Calculated properties

With PET-OMAD-S (machine-learned potential), we obtain for GaBP2 (P-4m2) a bulk elastic modulus of 115 GPa.
Calculations on face-centered cubic Pd (pressurized to 6 GPa) with DFT-PBEsol yield a bulk elastic modulus of 236 GPa. In experiments on Pd (Fm-3m) at ambient pressure, the bulk modulus is 180.8 GPa (298 K, isothermal).
Calculations on TaSiC2 (P-4m2) with SevenNet-0 (machine-learned potential) yield a bulk elastic modulus of 154 GPa.
With PET-OMAD-S (machine-learned potential), we obtain for GeO2 (I41/amd) a bulk elastic modulus of 176 GPa. In the lab, GeO2 (rutile, P42/mnm) shows a bulk modulus of 258.85 GPa (293 K, adiabatic, Hill average of single-crystal constants, ultrasonic pulse).
With PET-OMAD-S (machine-learned potential), we obtain for Ca2N (R-3m) a bulk elastic modulus of 19 GPa. Measurements on it find a bulk modulus of 45 GPa (synchrotron powder XRD in a diamond-anvil cell at room temperature).
With DFT-PBEsol, we obtain for CdZnSe2 (P-4m2) (-3% uniaxial strain along [001]) a bulk elastic modulus of 60 GPa.
With DFT-PBEsol, we obtain for ordered Ga0.5Al0.5N (P4/mmm) (-1.5% [110] uniaxial strain) a bulk elastic modulus of 255 GPa.
With DFT-PBEsol, we obtain for antifluorite Li2S (Fm-3m) a bulk elastic modulus of 43 GPa. In the lab, Li2S (Fm-3m) shows a bulk modulus of 52 GPa.
Calculations on BeHgS2 (P3m1) with DFT-PBEsol yield a bulk elastic modulus of 70 GPa.
With DFT-PBEsol, we obtain for TiTaIr2 (P4/mmm) a bulk elastic modulus of 276 GPa.
Calculations on NiCuAl3 (P3m1) with SevenNet-0 (machine-learned potential) yield a bulk elastic modulus of 127 GPa.
With DFT-PBEsol, we obtain for MoGeSi (Fdd2) a bulk elastic modulus of 194 GPa.
Calculations on ZrTaGe2 (R-3m) with PET-OMAD-S (machine-learned potential) yield a bulk elastic modulus of 137 GPa.
Calculations on chalcopyrite CuAlS2 (I-42d) with PET-OMAD-S (machine-learned potential) yield a bulk elastic modulus of 87 GPa. In the lab, it shows a bulk modulus of 94 GPa (chalcopyrite).
With Stillinger-Weber (force field), we obtain for ordered Hg0.5Cd0.5Se (R3m) a bulk elastic modulus of 53 GPa.
With DFT-PBEsol, we obtain for chalcopyrite CuGaTe2 (I-42d) a bulk elastic modulus of 56 GPa. In experiments on CuGaTe2 (I-42d), the bulk modulus is 44 GPa (chalcopyrite).
With DFT-PBEsol, we obtain for HfSiC2 (P3m1) (-2.4% [1-100] uniaxial strain) a bulk elastic modulus of 177 GPa.
With DFT-PBEsol, we obtain for fluorite-type PtGa2 (Fm-3m) a bulk elastic modulus of 130 GPa.
With PET-OMAD-S (machine-learned potential), we obtain for rocksalt RbF (Fm-3m) (pressurized to 3 GPa) a bulk elastic modulus of 43 GPa. Experimentally, RbF (NaCl structure, Fm-3m) at ambient pressure has a bulk modulus of 26.68 GPa (ultrasonic).
With DFT-r2SCAN, we obtain for HfTa2C3 (I4/mmm) a bulk elastic modulus of 307 GPa.
With DFT-PBEsol, we obtain for antiperovskite Ca3NBi (Pm-3m) a bulk elastic modulus of 59 GPa.
Calculations on zincblende InP (F-43m) (biaxial ε_∥ = -2%, (110) plane) with DFT-PBEsol yield a bulk elastic modulus of 74 GPa. As measured, unstrained InP (zincblende, F-43m) has a bulk modulus of 71.1 GPa (ultrasonic).
With DFT-PBEsol, we obtain for HfNbCN (I41md) a bulk elastic modulus of 288 GPa.
With DFT-PBEsol, we obtain for MgSc (R-3m) a bulk elastic modulus of 52 GPa.